With PBE0, we obtain for Ba3Bi2TeO9 (space group P-3c1) (on the r2SCAN structure) a calculated band-gap energy of 3.79 eV. With HSE06+D3, we obtain for zircon-type scandium(III) phosphate (space group I41/amd) a calculated band-gap energy of 6.81 eV. In experiments on ScPO4 (I41/amd), the optical gap is 7.0 eV (single crystal, excitonic). With LC-ωPBE, we obtain for Pr2Te4O11 (space group C2/c) (on the r2SCAN structure) (remark: 4f levels left out) a calculated band-gap energy of 9.83 eV. Calculations on trirutile cobalt(II) antimonate with HSEsol yield a calculated band-gap energy of 1.96 eV. As measured, it has an optical gap of 1.82 eV (powder, UV-visible spectroscopy). With BEEF-vdW, we obtain for LuMnO3 (space group P63cm) a calculated band-gap energy of 0.64 eV. In experiments on it, the band gap is 1.1 eV (single crystal, onset of optical conductivity). Calculations on dicopper tin trisulfide (space group Cc) with GGA-PBE yield a calculated band-gap energy of 0.00 eV. Calculations on Li2WO3(TeO3) (space group P21/c) (on the r2SCAN structure) with G0W0@r2SCAN yield a calculated band-gap energy of 5.79 eV. With r2SCAN0, we obtain for gadolinium ferrite perovskite a calculated band-gap energy of 5.13 eV. Experiment gives it a band gap of 2.18 eV (powder, UV-vis diffuse reflectance). With r2SCANh, we obtain for lithium azide (space group C2/m) a calculated band-gap energy of 4.95 eV. With HSE06+D3, we obtain for tetragonal FeTe (space group P4/nmm) (remark: D3 may have made this false) a calculated band-gap energy of 1.01 eV. With an optimally tuned hybrid with spin-orbit coupling, we obtain for Li2ZnGe (space group F-43m) (on the r2SCAN structure) a calculated band-gap energy of 0.18 eV. Calculations on orthorhombic LuFeO3 (space group Pnma) (on the r2SCAN+U structure) with r2SCAN0 yield a calculated band-gap energy of 5.20 eV. In the lab, it shows an optical gap of 2.06 eV (taking the gap as direct, at an unstated temperature, from a Tauc plot of absorbance, on a powder). With HSE06+D3, we obtain for CuCd(SeO3)2 (space group P21/c) a calculated band-gap energy of 3.94 eV. Calculations on Re4Si7 (space group Cm) (on the r2SCAN structure) with HSE yield a calculated band-gap energy of 0.36 eV. In experiments on ReSi1.75 (alloy), the band gap is 0.16 eV (single crystal, thermal gap from resistivity slope above 300 K, current along a, intrinsic resistivity). With DD-r2SCANH, we obtain for monoclinic nickel diphosphide (on the r2SCAN structure) a calculated band-gap energy of 0.77 eV. Measurements on NiP2 (C2/c) find a band gap of 0.5 eV (monoclinic, polycrystal, thermal gap extrapolated to 0 K, resistivity vs temperature). Calculations on iron(III) oxychloride (space group Pmmn) (on the r2SCAN+U+rVV10 structure) with G0W0@HSE06 with spin-orbit coupling yield a calculated band-gap energy of 3.95 eV. In the lab, FeOCl (Pmmn) shows a band gap of 1.9 eV.